Computed values

| crystal | symmetry | case | method | theoretical band gap [eV] | observed |
|---|---|---|---|---|---|
| Rb(H2SeO3)(HSeO3) | P212121 | - | r²SCANh | 5.48 | optical gap 4.84 eV (single crystal, 293 K, optical absorption edge) |
| Os2Si3 | Pbcn | - | HSE06 | 1.47 | band gap 2.3 eV (direct, approximate) |
| orthorhombic iridium selenide IrSe2 | Pnma | - | PBE0 | 1.45 | optical gap 1.0 eV (orthorhombic, polycrystal, p-type, approximate value) |
| orthorhombic PdI2O6 | Pbca | - | HSE06+D3 | 2.94 | - |
| rhombohedral Bi2Te3 | R-3m | structure relaxed with r2SCAN+rVV10 | PBE0 | 1.38 | band gap 0.15 eV (rhombohedral tetradymite, spectroscopy) |
| Na2Te | Fm-3m | on the r2SCAN+rVV10 structure | HSE06 | 2.93 | - |
| rhombohedral BaLiB9O15 | R-3c | r2SCAN-optimized structure | LAK | 5.80 | - |
| tetragonal manganese tantalum oxide Mn3Ta2O8 | I4_1/a | using the r2SCAN+U-optimized structure | PBE0 | 4.61 | - |